Calculated properties

Q: What does r2SCAN+rVV10 give for Ba3La8CdSe16 (P-4)?
A: The frequency of the lowest-lying optic mode at the zone centre is -20 cm^-1 and the highest zone-centre vibrational frequency including the LO shift is 209 cm^-1.

Q: What does DFT (PBE) give for Nb5Mo2Re (P4/mmm)?
A: The ΔHf is -0.16 eV/atom.

Task: estimate the r2SCAN meta-GGA result for KGaO2 (Pna21).
Answer: magnetic moment 0.00 μB per atom

Q: What does DFT (PBEsol) give for La3Si4 (Immm)?
A: The atomic volume is 23.1 Å3/atom.

Q: What does r2SCAN+rVV10 give for NaAsF6 (R-3)?
A: The low-frequency dielectric constant is 3.6.

Task: estimate the r2SCAN meta-GGA result for Rb2Pd2PbSn (Pm).
Answer: resistivity ρ at 300 K 87.7 uOhm cm

Q: What does HSE06+D3 give for WSe2 (P6_3/mmc)?
A: The calculated minimum direct band gap is 2.12 eV, the theoretical density is 9.99 g cm⁻³ and the formation energy with respect to competing phases is -637 meV/atom.
When it is measured, the smallest direct gap is 1.78 eV (2H, single crystal, 117 K, A exciton series limit, n = 2 to 5, thickness above 200 nm, exciton absorption series) and the density is 9.2 g/cm³.

Task: estimate the r2SCAN+rVV10 result for Cs5GeP3 (P-62m).
Answer: calculated energy band gap 0.15 eV

Q: What does r2SCAN meta-GGA give for CsNb3S6 (P1)?
A: The magnetic moment is 0.01 μB per atom.

Task: estimate the G0W0 from r2SCAN result for BaSnS3 (Pnma) (start: r²SCAN).
Answer: lowest direct r2SCAN+G0W0 bandgap 2.20 eV and ΔEg (direct minus fundamental, G0W0 from r²SCAN) 0.23 eV

Task: estimate the PBEsol, harmonic result for SmPtSn (Pnma).
Answer: PBEsol highest phonon frequency ω_max 190 cm^-1, PBEsol minimum phonon frequency ω_min (negative if imaginary, otherwise set to 0) 0 cm^-1, lowest non-acoustic phonon frequency at Γ using the PBEsol functional (negative values denote imaginary modes) 57 cm^-1, mean vibration frequency ⟨ω⟩ of tin atoms with the PBEsol functional 139 cm^-1, DFT-PBEsol per-axis ⟨u²⟩^(1/2) of Sn at T = 298 K 0.082 Å and DFT-PBEsol per-axis ⟨u²⟩^(1/2) of Sn at T = 0 K 0.0355 Å

Q: What does r2SCAN meta-GGA give for MoReO6 (P4/mmm)?
A: The a* − b* is 12.

Q: What does r2SCAN+rVV10 give for MgCuAl (Pnma)?
A: The atomic volume is 16.0 Å3/atom.

Q: What does HSE06 hybrid DFT give for irarsite (IrAsS) (P2_13)?
A: The calculated energy band gap is 2.46 eV.

Task: estimate the r2SCAN+rVV10 result for RbPd2Se3 (P-3m1).
Answer: theoretical density 5.64 g cm⁻³, formation energy with respect to competing phases 8 meV/atom and atomization energy per atom 3.65 eV/atom

Q: What does r2SCAN meta-GGA give for K2LaO(AsO4) (Ima2)?
A: The atomic volume is 16.6 Å3/atom.

Task: estimate the r2SCAN meta-GGA result for NbTc2Ge (Cmcm).
Answer: resistivity ρ at 300 K 42.0 uOhm cm

Task: estimate the r2SCAN+rVV10 result for Rb2PdTe2 (Immm).
Answer: theoretical density 5.12 g cm⁻³, formation energy with respect to competing phases -31 meV/atom and atomization energy per atom 3.16 eV/atom

Task: estimate the rev-vdW-DF2 result for K2NaZn3P3 (P-62m).
Answer: ΔHf -0.46 eV/atom

Q: What does r2SCAN meta-GGA give for pyrochlore Pb2Nd2O7?
A: The shear modulus is 74 GPa and the tensile modulus is 192 GPa.

Task: estimate the r2SCAN meta-GGA result for Pb2ZrTiO6 (I4mm).
Answer: clamped-ion permittivity ε∞ computed with the r2SCAN functional 6.03
Experiment gives PbZr0.5Ti0.5O3 (perovskite, P4mm) an electronic permittivity of 5.64 (film, spectroscopic ellipsometry).

Task: estimate the r2SCAN meta-GGA result for HgInBSe4 (I-4).
Answer: atomic volume 25.9 Å3/atom

Task: estimate the r2SCAN+D4 result for L-SbOF (Pnma).
Answer: theoretical density 5.14 g cm⁻³ and formation energy with respect to competing phases 32 meV/atom

Task: estimate the r2SCAN, of the electrons alone, at long wavelengths result for SrAgP (P6_3/mmc).
Answer: refr. index 3.320 and birefringence 0.716

Q: What does a calculation of effective masses (r2SCAN on HSE06's structure, without spin-orbit coupling) give for LaIn3O6 (R-3)?
A: The hole effective mass in the lightest direction is 3.84 m0, the mh* along the heaviest direction is 12.33 m0, the energy separation between the highest and second-highest valence bands at the VBM k-point is 0.17 eV, the minimum energy separation to the next conduction band for states near the CBM is 2.56 eV and the smallest energy separation to the next band among states near the valence band maximum is 0.00 eV.

Q: What does r2SCAN+rVV10 give for Zr2N2Se (P6_3/mmc)?
A: The calculated energy band gap is 0.64 eV.

Task: estimate the r2SCAN meta-GGA result for Chevrel-phase AgMo6Se8.
Answer: theoretical density 6.94 g cm⁻³, atomization energy per atom 4.35 eV/atom and DOS(EF) 0.679 per eV per atom

Q: What does r2SCAN meta-GGA give for Ra2PdH4 (Cmc2_1)?
A: The atomic volume is 19.9 Å3/atom.

Task: estimate the r2SCAN+rVV10 result for AgHg2SbF6 (R-3).
Answer: minimum plasma frequency over polarization directions 0.16 eV, integrated solar absorptance A_sol of an optically flat surface 50 %, quasi-static Q_LSPR (−ε1/ε2) at 633 nm 1.29 and reflectivity R(λ = 633 nm) 51 %

Task: estimate the r2SCAN meta-GGA result for TlCuZrSe3 (Cmcm) (temperature: 300).
Answer: τ_4ph⁻¹/τ_tot⁻¹ for heat-carrying modes (r2SCAN-BTE, T = 300 K) 20 % and phonon mean-free-path at a normalised accumulated thermal conductivity of 0.5 at 300 K (Peierls–Boltzmann equation, r²SCAN) 3.2 nm

Task: estimate the HSE06 hybrid DFT result for HgHfO3 (R-3c).
Answer: calculated minimum direct band gap 2.81 eV

Q: What does r2SCAN+rVV10 give for plumboselite (Pb3O2(SeO3))?
A: The ΔHf is -1.23 eV/atom.